First-principles data

DFT (PBE) run on α-trisilicon tetranitride, +2.4% uniaxial strain along [0001] finished: mean transverse strain = -0.528 %
Stillinger-Weber (force field) run on trigonal CdZn5S6 (space group P3m1, no. 156), -1.5% biaxial strain in the (0001) plane finished: volume = 20.2 Å³ per atom
DFT (PBEsol) run on rhombohedral ScTi2BiO6 (space group R3, no. 146), on the lattice of ScAl2BiO6 finished: density of states within about 0.2 eV of the Fermi level = 0.559 states/eV per atom, spin polarisation near the Fermi level = 34.63 %, largest spin moment on one atom = 0.560 μB
DFT (PBEsol) run on niobium iron antimonide half-Heusler, +1.5% uniaxial strain along [001] finished: theoretical band gap = 0.47 eV [expt.: unstrained NbFeSb (F-43m): band gap = 0.41 eV (room-temperature FTIR reflectance)]
PET-OMat-S (machine-learned potential) run on orthorhombic ordered Nb0.5Ta0.5W (space group Cmm2, no. 35) finished: shear modulus (Hill average) = 71.05 GPa, Young's modulus (Hill average) = 193.2 GPa, Poisson's ratio (Hill average) = 0.359, longitudinal speed of sound in a polycrystal = 4.564 km/s, transverse speed of sound in a polycrystal = 2.138 km/s, elastic Debye temperature = 277.9 K
DFT (PBEsol) run on rhombohedral ordered LaGa0.5Al0.5O3 (space group R-3, no. 148) finished: volume = 11.2 Å³ per atom
Stillinger-Weber (force field) run on rhombohedral ordered CdS0.5Se0.5 (space group R3m, no. 160), -3% biaxial strain in the (0001) plane (remark: without LO-TO splitting) finished: top optical phonon = 376 cm⁻¹
B3LYP run on ferroelectric orthorhombic hafnium dioxide finished: theoretical smallest direct gap = 6.695 eV [expt.: HfO2 (phase not stated): smallest direct gap = 5.9 eV]
DFT (PBEsol) run on rhombohedral ordered Hf0.25Zr0.5Ti0.25Se2 (space group R3m, no. 160), at 4 GPa (remark: doubtful: the average over energy may be far from the value at the Fermi level itself, and can even change the other way) finished: density of states within about 0.4 eV of the Fermi level = 0.410 states/eV per atom
rev-vdW-DF2 run on graphite (C) (space group P63/mmc), -0.8% biaxial strain in the (0001) plane finished: theoretical band gap = 0.00 eV [expt.: unstrained C (graphite, P63/mmc): band gap = 0.0 eV (0 K)]
DFT (PBE) run on AgCuIn2 (space group P3m1) finished: density of states within about 0.2 eV of the Fermi level = 0.352 states/eV per atom, mean Fermi velocity = 9.160 10⁵ m/s
DFT (r2SCAN) run on omega-phase titanium finished: density of states within about 0.2 eV of the Fermi level = 0.744 states/eV per atom, mean Fermi velocity = 2.223 10⁵ m/s
PET-OMAD-S (machine-learned potential) run on SiO2 (space group Fd-3m), +2.4% uniaxial strain along [001] finished: volume = 17.2 Å³ per atom [expt.: unstrained SiO2 (Fd-3m): volume = 15.04 Å³/atom (diffraction)]
MACE-MPA-0 (machine-learned potential) run on Rb2CO3 (space group P63/mcm) finished: volume = 17.9 Å³ per atom [expt.: Rb2CO3 (P21/c): volume = 17.97 Å³/atom (diffraction)]
DFT (PBEsol) run on Co4AlSi (space group P-6m2) (remark: doubtful) finished: energy of formation = -0.32 eV per atom
TPSS run on orthorhombic ordered TaAs0.5P0.5 (space group Imm2, no. 44), -2.25% biaxial strain in the (001) plane finished: theoretical band gap = 0.00 eV